Calculated properties

HSE06 predicts that In<sub>2</sub>ZnS<sub>2</sub>TeSe [P1] has a mean atomic volume of 27.7 Å^3/atom. PET-OMat-S (machine-learned potential) gives Ni<sub>3</sub>Ti [R-3m] a mean atomic volume of 11.7 Å^3/atom. Experimentally, Ni3Ti (P63/mmc) has a volume of 11.67 Å³/atom (diffraction). BEEF-vdW gives C<sub>18</sub>H<sub>12</sub>N<sub>2</sub>S<sub>2</sub> [P-1] (at 2 GPa) a mean atomic volume of 10.2 Å^3/atom. EAM (force field) gives Ni<sub>5</sub>CoFe [Imm2] a mean atomic volume of 11.0 Å^3/atom. PBEsol predicts that Al<sub>2</sub>Ni<sub>5</sub>Y [I4/mmm] has a mean atomic volume of 12.8 Å^3/atom. PBEsol gives Cd<sub>3</sub>MnMg<sub>4</sub>S<sub>4</sub>Te<sub>4</sub> [Cm] (+4.5% axial strain in the [010] direction) a mean atomic volume of 28.0 Å^3/atom. PBEsol gives BaLaPd2P2 [P-3m1] (-3.6% biaxial strain in the (0001) plane) a mean atomic volume of 21.0 Å^3/atom. r2SCAN predicts that LaMn2SiN [Cmcm] (+1.5% uniaxial strain along [100]) has a mean atomic volume of 16.2 Å^3/atom. HSE06 predicts that Sn<sub>2</sub>Pb<sub>4</sub>S<sub>3</sub>Se<sub>3</sub> [Cm] (-1% biaxial strain parallel to (100)) has a mean atomic volume of 27.5 Å^3/atom. MACE-MPA-0 (machine-learned potential) gives AlNi<sub>4</sub>Ti<sub>5</sub> [P4/mmm] a mean atomic volume of 14.2 Å^3/atom. r2SCAN gives Sn2Ge3Se2Te3 [Imm2] (-1.5% uniaxial strain along [001]) a mean atomic volume of 28.0 Å^3/atom. MACE-MPA-0+D3(BJ) (machine-learned potential) gives C<sub>3</sub>H<sub>5</sub>AuClN [P2<sub>1</sub>/m] a mean atomic volume of 13.1 Å^3/atom. r2SCAN gives Co<sub>3</sub>Ta [R-3m] a mean atomic volume of 11.7 Å^3/atom. Experiment gives it a volume of 12.21 Å³/atom (diffraction). SevenNet-0 (machine-learned potential) gives ZnMgNa<sub>2</sub>F<sub>6</sub> [R3] a mean atomic volume of 12.5 Å^3/atom. PBEsol gives Ti3MoPd2 [P-3m1] a mean atomic volume of 15.1 Å^3/atom. PET-OMat-S (machine-learned potential) gives Ge<sub>7</sub>Se<sub>6</sub>Te [C2/m] a mean atomic volume of 23.4 Å^3/atom. r²SCAN+SOC gives Ag<sub>3</sub>K<sub>3</sub>SbAs [R3m] (at 4.5 GPa) a mean atomic volume of 25.7 Å^3/atom. r2SCAN gives Ba2Cu2BiAs [P-6m2] (P-6m2 order with 50% unlike pairs) a mean atomic volume of 28.0 Å^3/atom. HSE06+D3 predicts that C<sub>10</sub>H<sub>10</sub>Br<sub>4</sub>N<sub>2</sub>Pt [C2/m] has a mean atomic volume of 12.8 Å^3/atom. PBEsol gives TaAu8 [I4/mmm] a mean atomic volume of 17.2 Å^3/atom. r²SCAN+rVV10 gives V2Pd3Au3 [Fmmm] a mean atomic volume of 15.6 Å^3/atom. PET-OMat-S (machine-learned potential) predicts that Sr2Pt6Si [C2/m] has a mean atomic volume of 19.0 Å^3/atom. PBEsol gives copper(I) gallium oxide [C2] (I-4 ordering) a mean atomic volume of 11.6 Å^3/atom. Experiment gives CuGaO2 (R-3m) a volume of 11.32 Å³/atom (diffraction). PET-OMat-S (machine-learned potential) gives GaZn<sub>3</sub>Pt<sub>10</sub>Y<sub>2</sub> [Amm2] a mean atomic volume of 16.2 Å^3/atom. SevenNet-0 (machine-learned potential) gives LiBa4Bi3O12 [Im-3m] a mean atomic volume of 16.1 Å^3/atom. Stillinger-Weber (force field) predicts that Hg<sub>2</sub>Zn<sub>2</sub>SSe<sub>3</sub> [P3m1] has a mean atomic volume of 24.6 Å^3/atom. PBEsol gives SnCuPd<sub>2</sub> [Pmmn] a mean atomic volume of 15.1 Å^3/atom. r²SCAN+D3(BJ) gives O [Pnnm] a mean atomic volume of 12.0 Å^3/atom. PBEsol predicts that YNiAl4Si2 [R-3m] has a mean atomic volume of 17.8 Å^3/atom. HSE06 gives Nb<sub>5</sub>Ti<sub>4</sub> [P-3m1] a mean atomic volume of 17.4 Å^3/atom. r2SCAN predicts that chromic iodide [Pm-3m] has a mean atomic volume of 34.9 Å^3/atom. LDA gives Nb2CrRu [Fm-3m] a mean atomic volume of 14.5 Å^3/atom.